Computed values

1. TiO2(B), uniaxial strain ε = +1% along [100]: rigid-ion Morse (force field) (remark: doubtful: it relaxed to a cell whose proportions differ from the given one's by over 8%) volume per atom 12.3 Å^3/atom [experiment: unstrained TiO2 (P42/mnm): volume 10.39 Å³/atom (300 K, diffraction)]
2. Co6PtNi (space group Pmm2): MACE-MPA-0 (machine-learned potential) E_form -0.01 eV atom⁻¹
3. Nb2Cr3Mo (space group R-3m): PBEsol density of electronic states g(E) within roughly 0.2 eV on either side of the Fermi level 1.218 states/eV per atom
4. tetragonal PbO: optB86b-vdW hole eff. mass (directional harmonic avg.) 2.874 m_0
5. Si10H16O5 (space group P1), under 2 GPa: DD-r2SCANH theoretical band gap E_g 5.25 eV
6. La6FeCoSn2 (space group I4mm), uniaxial strain ε = -3% along [100]: mBEEF density of electronic states g(E) within roughly 0.2 eV on either side of the Fermi level 0.578 states/eV per atom
7. YPt2Pb (space group P63/mmc): HSE06 theoretical band gap E_g 0.00 eV
8. Re2SSeTe2 (space group P3m1): r2SCAN+rVV10 density of electronic states g(E) within roughly 0.4 eV on either side of the Fermi level 0.816 states/eV per atom
9. La2Co2CSi2 (space group C2/m): PET-OMat-S (machine-learned potential) (remark: without LO-TO splitting) ω_max(Γ) 815 cm⁻¹
10. Hf3TeS5 (space group P31m): rev-vdW-DF2 (remark: without LO-TO splitting) ω_max(Γ) 312 cm⁻¹
11. Cu2NCl (space group P-6m2): PBEsol net magnetization 0.14 μB/atom
12. Mn2Fe2Co3 (space group R3m): MEAM (force field) lowest optical phonon frequency at Γ (imaginary shown as negative) 55.68 cm⁻¹
13. Sc3HfAg4 (space group P4/mmm): PBEsol density of electronic states g(E) within roughly 0.4 eV on either side of the Fermi level 1.051 states/eV per atom
14. Sc2Nb2Fe2SiGe3 (space group Cm), under biaxial strain of -0.75% in the (100) plane: PBEsol volume per atom 15.4 Å^3/atom
15. WSSe (space group P3m1): GFN1-xTB (tight binding) (remark: doubtful: it relaxed to a cell whose proportions differ from the given one's by over 8%) volume per atom 17.8 Å^3/atom
16. ordered Hf0.25Ti0.75Se2 (space group C2/m), under biaxial strain of +0.75% in the (001) plane: GFN1-xTB (tight binding) (remark: doubtful: it relaxed to a cell whose proportions differ from the given one's by over 8%) theoretical band gap E_g 0.00 eV
17. Pb2GeSiP4 (space group I-4): HSE12s theoretical band gap E_g 0.26 eV
18. Y4SeO2 (space group R-3m), (11-20) in-plane biaxial strain of +1%, no out-of-plane cell relaxation: r2SCAN average distance from each atom to its closest neighbor 2.504 Å, shortest center-to-vertex distance in the O coordination polyhedron 2.378 Å, largest O–ligand distance in the first coordination shell 2.598 Å
19. C6H8F4Hg2N2 (space group P-1): HSE06+D3(BJ) compression modulus 27 GPa
20. In2GeTe (space group I-42d): PET-OMat-S (machine-learned potential) lowest optical phonon frequency at Γ (imaginary shown as negative) 40.58 cm⁻¹
21. ordered W0.25Mo0.75 (space group Fm-3m), under 5 GPa: r2SCAN G_VRH 146.3 GPa, E_Hill 378.5 GPa, elastic constant C11 544.8 GPa, elastic constant C12 186.1 GPa, elastic constant C44 127.6 GPa, Poisson's ratio from the Hill-averaged bulk and shear moduli 0.294
22. moganite (SiO2), under biaxial strain of +1.6% in the (010) plane: non-SCC DFTB (tight binding) strain energy per atom 1.132 meV/atom, average of the two in-plane principal stresses (tension taken as positive) 0.883 GPa
23. Al2SnS (space group I-42d): HSE06 volume per atom 24.7 Å^3/atom
24. C6H16B2Cl4N2 (space group P-1): HSE06+D3 theoretical band gap E_g 7.44 eV
25. Sr6Al2O (space group Fm-3m): PBEsol volume per atom 31.8 Å^3/atom
26. V2Al5Fe (space group Cmmm): PBEsol volume per atom 14.1 Å^3/atom
27. CsPbBr3 (space group R-3c): LDA (remark: doubtful: it includes the strain energy of another functional's geometry) E_form -1.51 eV atom⁻¹
28. CaH2Se2 (space group P-3m1), in the CaH2S2 lattice: r2SCAN+rVV10 elastic constant C33 49.23 GPa, elastic constant C44 22.03 GPa, Poisson's ratio from the Hill-averaged bulk and shear moduli 0.355
29. ZrMnGaC (space group P-6m2): TM density of electronic states g(E) within roughly 0.2 eV on either side of the Fermi level 0.512 states/eV per atom, spin polarisation near the Fermi level -24.73 %, maximum atom-resolved spin moment 1.582 Bohr magnetons
30. AgSn5Sb4 (space group I4/mmm): LDA density of electronic states g(E) within roughly 0.2 eV on either side of the Fermi level 0.552 states/eV per atom
31. Sc2CuO4 (space group I4/mmm): HSE06 theoretical band gap E_g 0.00 eV
32. V9Nb2 (space group C2/m), under 3 GPa: PBEsol density of electronic states g(E) within roughly 0.4 eV on either side of the Fermi level 1.539 states/eV per atom